Calculated properties

We ran HISS on the (11-20) facet of Au1 Ba1 Mg2 (R3m, rhombohedral) (4.8 Å thick film) and found that its D(E) averaged from about 0.2 eV below to about 0.2 eV above EF is 0.555 states/eV per atom. We ran PBEsol on Cr2In4Se7S (Cm) and found that its mass per unit volume is 5.655 g cm⁻³, its average nearest-neighbor distance is 2.548 Å, its a is 13.54 Å, its cell parameter along the b axis is 7.698 Å, its c-axis lattice parameter is 8.026 Å and its β (conventional cell) is 126.3 degrees. When a Cd_{Cr} center in magnesium chromite (MgCr2O4) (I41/amd, tetragonal) (1 in every 8 substituted) is calculated with optB88-vdW (remark: doubtful: the moment doesn't fit the electron count, so bands are partly filled on this k-mesh), the net spin magnetic moment per cell is 2.522 μB and the maximum local spin moment is 2.577 μB. We ran vdW-DF-cx on a neutral Ag vacancy in AuAg2Sn (P4/mmm) (32-atom cell) and found that its D(E) averaged from about 0.4 eV below to about 0.4 eV above EF is 0.325 states/eV per atom. When a neutral S-on-Ti antisite in a sheet of TiS3 (32-atom cell, Ti-rich) is calculated with HSE06, the defect formation energy is 8.94 eV. We ran PBEsol on a V_{Pt}^× center (12-fold site) in Ga1 Mg1 Pt5 (P4/mmm, tetragonal) (relative to the pure elements, supercell of 28 atoms) and found that its defect formation energy is 1.10 eV. When a Co_{Si} center in Hf3 Si2 (P4/mbm, tetragonal) (1 in every 12 substituted) is calculated with r2SCAN+rVV10, the D(E) averaged from about 0.4 eV below to about 0.4 eV above EF is 0.667 states/eV per atom. When the (1 0 0) facet of Ce1 Ge2 Rh2 (I4/mmm, tetragonal) (8.2 Å thick film) is calculated with LDA+SOC, the magnetic moment per atom is 0.06 μB/atom. We ran PET-OMat-S (machine-learned potential) on a Cd_{V} center in Cl6 Ti1 V1 (C2/m, monoclinic) (1 in every 4 substituted) (remark: doubtful: it includes the strain energy of another functional's geometry) and found that its ΔE_sub is 1.01 eV. When the (11-20) facet of Ga3 N1 P1 Sb1 (P3m1, trigonal) (5.6 Å thick film) is calculated with r2SCAN, the average nearest-neighbor distance is 2.184 Å, the distance between the top and bottom atomic planes of the slab is 4.959 Å and the min. internuclear distance is 1.873 Å. When In12C2PN3 (P1) is calculated with PET-MAD-S 1.6 (machine-learned potential), the transverse sound velocity vt of the polycrystalline aggregate is 1.932 km/s and the elastic Debye temperature θD is 244.7 K. We ran r2SCAN on the (10-10) facet of ordered Ba0.5Sr0.5 (P-3m1, trigonal) (3.7 Å thick film) and found that its average nearest-neighbor distance is 4.330 Å, its distance between the top and bottom atomic planes of the slab is 2.087 Å and its min. internuclear distance is 4.253 Å. We ran r2SCAN+D3(BJ) on an Al_{Te} center in Ba1 F4 H2 O2 Te1 (Pmn21, orthorhombic) (1 in every 4 substituted) (remark: doubtful: it includes the strain energy of another functional's geometry) and found that its ΔE_sub is -3.79 eV. When the (11-20) facet of Be1 S2 Se2 Zn3 (R3m, rhombohedral) (5.7 Å thick film) is calculated with PBEsol, the specific surface energy is 0.51 J/m^2. We ran SevenNet-0 (machine-learned potential) on hexagonal Na3P (P63/mmc) and found that its V/N is 23.9 Å³/atom. As measured, Na3P (P63/mmc) has a volume of 23.32 Å³/atom (165 K, diffraction). When Be1 Cu1 Se1 Te1 (Cc, monoclinic) is calculated with HSE06 (remark: doubtful: it includes the strain energy of another functional's geometry), the E_f is -0.34 eV/atom. We ran PET-MAD-S 1.6 (machine-learned potential) on a P_{Se} center in Co2 Ni1 Se4 (I41/amd, tetragonal) (1 in every 16 substituted) and found that its ΔE_sub is 0.39 eV. We ran PBEsol+DMFT on Ag1 Ir1 Ni6 (Fmmm, orthorhombic) and found that its largest long-lived d-shell local moment in the paramagnetic state is 0.331 μB, its largest instantaneous d-shell moment m_inst is 1.048 μB and its mass enhancement m*/m is 1.996. When Hf1 Ir1 Pd1 Sc1 (F-43m, cubic) is calculated with r2SCAN, the V/N is 17.5 Å³/atom. When the (1 1 0) facet of Ca1 Ga5 Sc4 (P4/mmm, tetragonal) (9.5 Å thick film) is calculated with r2SCAN, the D(E) averaged from about 0.2 eV below to about 0.2 eV above EF is 0.553 states/eV per atom. When Cs3Bi2Cl9 (P321) is calculated with HSE06, the theoretical minimum vertical band gap is 3.896 eV. Measurements on Cs3Bi2Cl9 (Pnma) find a smallest direct gap of 4.42 eV (295 K, continuum onset). We ran vdW-DF2 on an Al_{Hg} center (site 1 of 2) in Cu1 Ga1 Hg2 S4 (I-4, tetragonal) (1 in every 8 substituted) (remark: doubtful: it includes the strain energy of another functional's geometry) and found that its ΔE_sub is -2.51 eV. When the (1 1 0) facet of Al1 Mn2 Si1 (P4/mmm, tetragonal) (4.1 Å thick film) is calculated with LDA, the vacuum work function is 4.81 eV. We ran HSE06 on the (001) surface of AuBiTe (P213) (10.3 Å film) and found that its theoretical minimum vertical band gap is 0.399 eV.